double perovskite AlSr2SbO6 / r2SCANh / theoretical Eg (direct) 4.20 eV / density 5.99 g/cc / E_hull (compound itself excluded from the hull) -32 meV atom⁻¹
AlMg2NaTe4 [Pmn2_1] / HSEsol / theoretical Eg (direct) 3.19 eV / theoretical band gap with SOC 2.91 eV / density 3.77 g/cc / E_hull (compound itself excluded from the hull) 18 meV atom⁻¹
CaThF6 [P-6m2] / HSE / theoretical Eg (direct) 7.83 eV / density 6.13 g/cc
Lu2O5S [Cc] / HSE / theoretical Eg (direct) 5.44 eV
PaScBa2O6 [Fm-3m] / r²SCAN / theoretical Eg (direct) 3.84 eV
KTl3Cl4 [Pm-3m] / r2SCAN+rVV10 / theoretical Eg (direct) 2.46 eV
LiAlC2O6 [C2/c] / HSE / theoretical Eg (direct) 7.04 eV
TaMn2LaO6 [P4_2/n] / r²SCAN / theoretical Eg (direct) 1.57 eV
MnGaF5 [C2/c] / r2SCAN+U+rVV10 / theoretical Eg (direct) 3.70 eV
NbFeCa2O6 [R3] / PBE+U / theoretical Eg (direct) 2.33 eV
NbLiI2Br4 [P1] / HSEsol / theoretical Eg (direct) 1.76 eV / density 4.43 g/cc
PaLaRa2O6 [Fm-3m] / HSE / theoretical Eg (direct) 4.89 eV
CuMnVO4 [Cmcm] / r2SCAN+rVV10 / theoretical Eg (direct) 1.38 eV
PtP2H2 [Fd-3m] / HSE / theoretical Eg (direct) 2.14 eV
SnPbO3 [R-3] / HSE / theoretical Eg (direct) 4.40 eV; vs expt.: SnPbO3 (Fd-3m): band gap 2.8 eV (powder, UV-vis diffuse reflectance)
VAg2RbS4 [I-42m] / r²SCAN / theoretical Eg (direct) 0.14 eV